First-principles data

| compound | space group | system | theory | remark | result | measured |
|---|---|---|---|---|---|---|
| ordered Si$_{0.5}$Ge$_{0.125}$Sn$_{0.375}$ | Cm | biaxially strained by +2.4% in the (001) plane | PET-OMat-S (machine-learned potential) | - | strain energy per atom 8.826 meV atom⁻¹; mean in-plane stress (negative in compression) 2.159 GPa | - |
| manganese diboride | P6/mmm | - | PBEsol | not the ground state | net spin moment 0.57 μB/atom | saturation moment per atom 0.0833 μB (AlB2 type, bulk magnetic measurements) |
| CCo$_{3}$Li | Pm-3m | - | PET-OMat-S (machine-learned potential) | - | G$_{VRH}$ 83.40 GPa; aggregate Young's modulus Y (VRH) 214.7 GPa; elastic tensor component C$_{11}$ 354.3 GPa; elastic tensor component C$_{12}$ 74.58 GPa; elastic tensor component C$_{44}$ 58.20 GPa; ν$_{H}$ 0.287 | - |
| zinc-blende copper(I) chloride | F-43m | +2% uniaxial deformation along [001] | PBEsol | - | computed lowest direct bandgap 0.535 eV | unstrained CuCl (F-43m): band gap 3.35 eV |
| Ti4Ni7Ge6 | Im-3m | - | PBEsol | doubtful | mean density of states in a window of roughly ±0.4 eV centred on E$_{F}$ 0.888 states/eV per atom | - |
| gallium nitride | - | - | SevenNet-0+D3(BJ) (machine-learned potential) | - | mean atomic volume 11.5 Å3/atom | volume 11.52 Å³/atom (diffraction) |
| Eu$_{6}$Ni$_{16}$Si$_{7}$ | Fm-3m | - | PBE+U | - | largest on-site spin moment 6.740 Bohr magnetons | - |
| O$_{6}$Sr$_{2}$TiZr | I4/m | - | LDA (VWN) | doubtful: it includes the strain energy of another functional's geometry | ΔE (vs. P4/mmm phase) -43.85 meV atom⁻¹ | - |